First-principles data

Calculations on SrBi₂Nb₂O₉ in #36 with DFT-r2SCAN yield a cohesion energy of 5.67 eV/atom.
With vdW-DF3-opt2, we obtain for ZnCo₂O₄ in #227 a lattice constant a of 8.090 Å. Measurements on it find a = 8.06 Å (spinel).
With r2SCAN0, we obtain for B1 LiCl a cell volume per atom of 16.5 Å3/atom. Experiment gives LiCl (Fm-3m) a volume of 17.00 Å³/atom (diffraction).
Calculations on orthorhombic SiP in Cmc21 with B3LYP (remark: it relaxed far from the starting structure) yield a theoretical minimum direct band gap of 3.07 eV. In experiments on it, the band gap is 1.71 eV.
With BLYP, we obtain for Al in Fm-3m a lattice constant a of 4.113 Å. As measured, it has a = 4.049 Å (fcc).
Calculations on ReSi in #198 with revPBE+D3 yield a cell volume per atom of 13.2 Å3/atom. In experiments on it, the volume is 13.61 Å³/atom (diffraction).
With AM05, we obtain for TmZn in #221 a cell volume per atom of 20.8 Å3/atom. In experiments on it, the volume is 21.70 Å³/atom (diffraction).
Calculations on KAg₂SbS₃ in #2 with HSEsol yield a lattice constant a of 6.726 Å, a unit cell dimension b of 9.310 Å, a c of 10.886 Å, a unit-cell parameter α of 91.22 degrees, a β angle of 92.77 degrees and an interaxial angle gamma of 90.26 degrees.